At the PBEsol+D3 level, GeI$_{4}$ (I-42m) (at 6 gigapascals) shows an atomic volume of 31 Å^3/atom. Experimentally, GeI4 (Pa-3) at ambient pressure has a volume of 42.02 Å³/atom (diffraction). At the rVV10 level, C$_{13}$H$_{9}$NSe (P2$_{1}$2$_{1}$2$_{1}$) (at 4 gigapascals) shows a minimum optical phonon frequency ω$_{min}$ at the Γ point (imaginary modes negative) of 33.91 1/cm. At the mBEEF level, PbSi4C7 (Amm2) shows a calculated E$_{g}$ of 0.0 eV. According to r²SCAN+SOC, HfInPd$_{2}$ (P4/mmm) (uniaxially strained by +0.75% along [100]) has a calculated E$_{g}$ of 0.0 eV. In the lab, unstrained HfInPd2 (Heusler, Fm-3m) shows a band gap of 0 eV (a metal, no gap). According to DFT (r2SCAN), CoFeGa (P3m1) (remark: doubtful: it includes the strain energy of another functional's geometry) has a formation energy per atom of -0.1 eV atom⁻¹. According to MGGAC, C$_{22}$H$_{15}$Br$_{2}$O$_{6}$P (P1) (remark: doubtful) has an electron band mass of 4.35 m_0. According to PET-OMat-S (machine-learned potential), Ir5CoAl4 (P4/mmm) (at 5 GPa) has an atomic volume of 13 Å^3/atom. According to DFT-PBEsol, B$_{4}$Zr$_{5}$ (R-3m) (cell parameters taken from Zr$_{5}$C$_{4}$) has a DOS near E$_{F}$ (about ±0.2 eV) of 0.631 states/eV per atom. According to DFT-PBEsol, C$_{2}$FeSc (Amm2) (+0.8% isotropic strain within the (001) plane) has an orbital magnetic moment of the most magnetic element of 0.025 Bohr magnetons, an E$_{strain}$ of 1.124 meV atom⁻¹ and a mean in-plane stress σ$_{∥}$ (positive = tensile) of 2.260 GPa. At the DFT-PBEsol level, ordered AlAs$_{0.25}$Sb$_{0.75}$ (I-42m) shows an atomic volume of 27 Å^3/atom. According to MACE-MPA-0 (machine-learned potential), AsBiO$_{4}$ (I4$_{1}$/amd) (remark: without LO-TO splitting) has a highest Γ-point phonon frequency of 793 1/cm. According to hybrid DFT (HSE06), Au$_{3}$Mg$_{4}$Pb (R-3m) has a calculated E$_{g}$ of 0.0 eV.